We ran optB88-vdW on SnPt2Te6 (P-3m1) (-0.8% uniaxial strain along [0001]) and found that its density of states N(E) averaged over approximately EF ± 0.2 eV is 0.478 states/eV per atom, its strain energy Es is 0.194 meV per atom and its longitudinal stress in uniaxial tension (+) or compression (−) is -0.259 GPa.
We ran PBE+U on orthorhombic Rb2FeSi2O6 (C2221) and found that its lattice constant a is 6.843 Å, its b is 10.03 Å and its lattice parameter c is 10.52 Å.
We ran PET-OMat-S (machine-learned potential) on hexagonal La2Co2I (P-6m2) and found that its formation energy is -0.66 eV/atom.
When tetragonal CaRu2P2 (I4/mmm) is calculated with DFT-PBEsol, the V/N is 15.7 Å^3/atom.
We ran CHGNet 0.3.0 (machine-learned potential) on hexagonal CsMnI3 (cesium manganese triiodide) (P63/mmc) ((0001) in-plane biaxial strain of -3.6%, no out-of-plane cell relaxation) and found that its strain energy Es is 7.500 meV per atom and its mean in-plane stress (negative in compression) is -0.897 GPa.
As measured, unstrained AgTcO4 (I41/a) has a volume of 13.84 Å³/atom (100 K, diffraction). When scheelite-type silver pertechnetate ([001] axis strained uniaxially by +2%) is calculated with r2SCAN+SOC, the V/N is 13.6 Å^3/atom.
When monoclinic Sn2Si4C5Ge (Pm) is calculated with DFT-PBE, the V/N is 13.9 Å^3/atom.
When trigonal LaSc3O6 (P3m1) is calculated with DFT-PBEsol, the conduction-band effective mass is 1.24 m₀.
We ran DFT-PBEsol on monoclinic La4AgGaO8 (C2/m) and found that its density ρ is 7.004 g/cm³, its mean nearest-neighbour distance is 2.129 Å, its lattice constant a is 12.39 Å, its b is 5.473 Å, its lattice parameter c is 6.028 Å and its conventional unit cell angle β is 92.51 degrees.
We ran LDA (VWN) on tetragonal PdNiSi2 (P4mm) and found that its density of states N(E) averaged over approximately EF ± 0.2 eV is 0.274 states/eV per atom and its Fermi-surface average of vF is 6.516 10⁵ m/s.
When rhombohedral Zn5S4Se (R3m) (external pressure of 6 GPa) is calculated with DFT-PBEsol, the V/N is 18.5 Å^3/atom.
We ran HSE03 on ZnTlGaO4 (R3m) (+2% uniaxial strain along [11-20], other dimensions held) and found that its calculated lowest direct band-gap energy E_dir is 1.460 eV.
We ran DFT-PBEsol on orthorhombic Sr2LaTaO6 (Pmm2) (remark: doubtful) and found that its directionally averaged hole effective mass (harmonic mean) is 2.696 m₀.
We ran PBE0@PBE on orthorhombic AlGaPAs (Pmm2) and found that its calculated band gap is 2.49 eV.
When TiRh (Pm-3m) is measured, a = 3.126 Å (CsCl type, 1273 K, X-ray diffraction). When TiRh (phase not stated) is measured, the density is 8.31 g/cm³. When B2 TiRh (Pm-3m) is calculated with DFT-PBE, the density ρ is 8.329 g/cm³, the mean nearest-neighbour distance is 2.693 Å, the lattice constant a is 3.109 Å and the average Rh-site bond length (8 nearest neighbors) is 2.693 Å.
We ran DFT-HSE06 on orthorhombic SiGe (Pmma) ([001] axis strained uniaxially by -0.8%) and found that its calculated lowest direct band-gap energy E_dir is 1.151 eV.
As measured, LiCl (phase not stated) has a formation enthalpy of -97.6 kcal/mol (from solid metal and gaseous halogen). When tetragonal LiCl (lithium chloride) (I4/mmm) is calculated with DFT (LDA), the formation energy is -1.97 eV/atom.
When tetragonal ScGaN2 (P4/mmm) (biaxially strained by +1% in the (100) plane) is calculated with DFT-PBE, the strain energy Es is 2.800 meV per atom and the mean in-plane stress (negative in compression) is 4.224 GPa.
Experiment gives GeS (amorphous) a density of 3.31 g/cm³. When rock salt germanium(II) sulfide (Fm-3m) is calculated with DFT-PBEsol, the density ρ is 4.577 g/cm³, the mean nearest-neighbour distance is 2.668 Å, the lattice constant a is 5.336 Å and the average S-site bond length (6 nearest neighbors) is 2.668 Å.
We ran DFT-PBEsol on K2NiF4-type calcium orthosilicate (biaxially strained by +2% in the (110) plane) and found that its strain energy Es is 9.233 meV per atom and its mean in-plane stress (negative in compression) is 7.087 GPa.
When tetragonal TiAlC2 (P4/mmm) is calculated with PET-OMAD-S (machine-learned potential), the V/N is 9.8 Å^3/atom.
When cubic TiNF (titanium nitride fluoride) (F-43m) (same cell size and shape as HfNF) is calculated with DFT (LDA), the calculated band gap is 1.35 eV.
When BiYO2Te (I4mm) (+2.4% uniaxial strain along [100]) is calculated with PET-OMat-S+D3(BJ) (machine-learned potential), the V/N is 19.6 Å^3/atom.
We ran rev-vdW-DF2 on ZnFeSe2 (P-4m2) (+1% uniaxial strain along [001]) and found that its mean lateral strain ε_lat is -0.192 %.